Calculated properties

HSE06+D3 gives rhombohedral carbonyl sulphide (R3m) (under 1.5 GPa pressure) an average volume per atom of 19 Å^3/atom.

DFT-PBEsol gives trigonal Li2SrO2 (P-3m1) an average volume per atom of 12 Å^3/atom.

vdW-DF2 gives Mg3GaN (Pm-3m) an average volume per atom of 16 Å^3/atom.

Experiment gives HfO2 (P21/c) at ambient pressure a volume of 11.53 Å³/atom (diffraction). DFT-PBEsol predicts that monoclinic HfO2 (P21/c) (at 4 GPa) has an average volume per atom of 11 Å^3/atom.

DFT-PBEsol gives monoclinic ordered Cu2Si0.5Ge0.5S3 (Cm) an average volume per atom of 18 Å^3/atom.

DFT-r2SCAN predicts that monoclinic Nb5Ta (C2/m) has an average volume per atom of 18 Å^3/atom.

When unstrained SiS2 (I-42d) is measured, the volume is 21.34 Å³/atom (diffraction). rVV10 gives CdI2-type silicon(IV) sulfide (P-3m1) ((0001) in-plane biaxial strain of -1.5%) an average volume per atom of 18 Å^3/atom.

DFT-r2SCAN gives monoclinic RbAuTeSe2 (C2/c) an average volume per atom of 33 Å^3/atom.

TM predicts that Ta2NbHfN4 (Pmm2) has an average volume per atom of 11 Å^3/atom.

DFT-HSE06 gives monoclinic ordered NaInTe0.5Se1.5 (C2) an average volume per atom of 32 Å^3/atom.

SCAN+rVV10 predicts that tetragonal Pb3S2Se (I4/mmm) has an average volume per atom of 27 Å^3/atom.

r²SCAN+rVV10 predicts that tetragonal ScCoFeGe2 (I-4m2) ((001) in-plane biaxial strain of -0.75%) has an average volume per atom of 14 Å^3/atom.